Simulation summary

Compound & Space group & Case & Theory & Remark & Result & experimental value \\
\hline
Bi₂Sb₂STe₅ & R3m & under uniaxial strain of +2% in the [112̄0] direction & r2SCAN+D3(BJ) & - & harmonic mean of the directional hole effective masses 0.297 m_e; ΔE vs. the undeformed cell 2.117 meV atom⁻¹; uniaxial normal stress (compression negative) 1.057 GPa & - \\
C₈H₄N₂S₂ & P2₁/c & at a pressure of 6 GPa & PET-OMAD-S+D3(BJ) (machine-learned potential) & without LO-TO splitting & maximum zone-center phonon frequency (no LO-TO splitting) 3119 cm^-1 & - \\
NbRu₅CuAl₅ & I4̄m2 & - & HSEsol+SOC & - & density of electronic states g(E) within roughly 0.4 eV on either side of the Fermi level 0.235 states/eV per atom & - \\
Ca₄PdO₆ & R3̄c & - & GGA-PBEsol & - & atomic volume 12.5 Å³ per atom & - \\
PtMn & P4/mmm & - & HISS & - & calculated E_gap 0.00 eV & band gap = 0 eV (metallic, no gap) \\
HgP₂ & R3m & - & rev-vdW-DF2 & doubtful & m_e* 0.13 m_e & - \\
Ta₆HfRu & Cmmm & - & r²SCAN & - & crystal density 15.91 g/cm3; average nearest-neighbor distance ⟨d_NN⟩ 2.815 Å & - \\
Ca₂TiGeO₆ & I4/m & - & HSE & - & atomic volume 10.7 Å³ per atom & - \\
Mo₃TaS₇Te & Pm & - & r2SCAN+D3(BJ) & - & crystal density 5.932 g/cm3; average nearest-neighbor distance ⟨d_NN⟩ 2.436 Å; a-axis lattice constant 5.633 Å; b lattice parameter 3.260 Å; c-axis lattice parameter 12.51 Å; conventional unit-cell parameter β 90.13 degrees & - \\
Lu₂HfN₂S₂ & I4/mmm & using the Ce₂HfN₂S₂ cell parameters & HSE & - & calculated E_gap 1.96 eV & - \\
inverse Heusler Mn2CoGe & F-43m & -0.75% biaxial strain in the (001) plane & LDA & - & atomic volume 10.8 Å³ per atom & - \\
C14 NbCo₂ & P6₃/mmc & - & GGA-PBEsol & - & calculated E_gap 0.00 eV & NbCo2 (MgCu2 type, Fd-3m): band gap = 0 eV (a metal, no gap) \\